{"compound": "CrSnO4(100)", "space_group": "I-4m2, no. 119", "system": "7.6 Å film", "method": "DFT-PBEsol", "net magnetic moment [μB/atom]": 0.33}
{"compound": "MnAuCuAl", "space_group": "F-43m, no. 216", "method": "PBEsol+SOC", "net magnetic moment [μB/atom]": 0.91}
{"compound": "TiAg2Al", "space_group": "P4/mmm, no. 123", "method": "DFT-PBEsol", "net magnetic moment [μB/atom]": 0.22}
{"compound": "Ag2MnCr2S6", "space_group": "C2/m, no. 12", "method": "HISS", "net magnetic moment [μB/atom]": 0.82}
{"compound": "TlCoBiCl6", "space_group": "P312", "system": "(11-20) surface, 13.4 Å film", "method": "r2SCAN+rVV10", "net magnetic moment [μB/atom]": 0.33}
{"compound": "KRhF6(11-20)", "space_group": "R-3, no. 148", "system": "7.5 Å film", "method": "DFT-HSE06", "net magnetic moment [μB/atom]": 0.25}
{"compound": "NpI3", "space_group": "Cmcm, no. 63", "method": "HSE06+D3(BJ)", "net magnetic moment [μB/atom]": 1.00}
{"compound": "UCoGe", "space_group": "Pnma, no. 62", "method": "DFT-PBEsol", "net magnetic moment [μB/atom]": 0.38, "lab value": "saturation moment per atom 0.01667 μB (orthorhombic TiNiSi-type, single crystal)"}